crystal, symmetry, case, lab value, method, remark, result
hexagonal GdVB4, No. 191, -, -, r²SCAN, -, density 7.11 g/cm³; cohesive energy 6.24 eV/atom; states at Fermi level 0.21 per eV per atom
trigonal Mg2Pt2In, No. 164, -, -, r²SCAN, -, volume 19.1 Å³ per atom
tetragonal CoMnMoO6, No. 113, -, -, r²SCAN+rVV10, -, net moment 0.00 μB per atom
Sr3PtCu2As3, P-62m, -, -, r²SCAN+rVV10, -, density 6.63 g/cm³; cohesive energy 4.27 eV/atom; states at Fermi level 0.177 per eV per atom
Sr2GdNbO6, P21/c, -, -, r²SCAN, -, energy of formation -3.34 eV per atom
BeAl2O4, Fd-3m, compare: structure, "BeAl2O4 (Pnma): volume = 8.14 Å³/atom (diffraction); BeAl2O4 (chrysoberyl, Pnma): formation enthalpy = -2300.8 kJ/mol (298 K)", RPBE, -, volume in RPBE 8.56 Å³ per atom; formation energy in RPBE -2.687 eV per atom
ThIrGe, Pnma, compare: mixture, -, GGA-PBE, -, volume in PBE 20.71 Å³ per atom; formation energy in PBE -0.899 eV per atom
monoclinic MnV2O6, No. 12, -, -, r²SCAN+U, -, largest atomic moment 4.08 μB; magnetisation 0.00 T; lead of parallel spins over the best other order -8.5 meV per magnetic atom
orthorhombic Na5BO4, No. 59, -, -, GGA-PBE, -, volume 12.5 Å³ per atom
tetragonal Mn2Pd, No. 139, -, -, GGA-PBE, -, net moment 0.00 μB per atom
trigonal Sc3Zr3N2S4, No. 156, -, -, r²SCAN, -, net moment 0.00 μB per atom
rhombohedral NaSn2P2, No. 166, -, -, r²SCAN+rVV10, -, density 4.54 g/cm³; energy above competing phases -31 meV/atom; cohesive energy 3.32 eV/atom; states at Fermi level 0.27 per eV per atom
rhombohedral Sr2SnGeO6, No. 148, -, -, r²SCAN, -, energy of formation -2.46 eV per atom
Li3AlP2, Ibam, -, -, r²SCAN, -, volume 16.3 Å³ per atom
trigonal YCu2As2, No. 164, -, -, the RPA on formation and cohesion (on PBEsol's orbitals), from grey As, formation energy by the RPA -0.68 eV per atom
orthorhombic AgCuF3, No. 62, -, -, r²SCAN, -, density 6.08 g/cm³; energy above competing phases -4 meV/atom; cohesive energy 3.46 eV/atom
orthorhombic Gd3BiO4I4, No. 38, -, -, r²SCAN+rVV10, -, density 7.17 g/cm³; energy above competing phases 5 meV/atom; cohesive energy 5.24 eV/atom
monoclinic Na2Al3Ti2O9, No. 8, -, -, r²SCAN, -, net moment 0.00 μB per atom
triclinic Sr2CoRuO6, No. 2, -, -, r²SCAN, -, volume 11.9 Å³ per atom
cubic Ti3In, No. 225, -, -, r²SCAN, -, computed band gap 0.00 eV
orthorhombic Ca2Ir2Ge, No. 71, -, -, r²SCAN, -, shear modulus 44 GPa; Young's modulus 116 GPa
monoclinic MnAsO4·H2O, No. 15, -, -, r²SCAN+U+rVV10, -, largest atomic moment 3.33 μB; magnetisation 0.00 T; lead of parallel spins over the best other order -6 meV per magnetic atom
tetragonal GeO2, -, -, "band gap = 4.68 eV (rutile, 10 K, optical absorption)", HSE, -, computed least direct gap 3.81 eV
monoclinic CrB2O4F2, No. 8, -, -, r²SCAN+rVV10, the magnetic order is undecided, net moment 0.00 μB per atom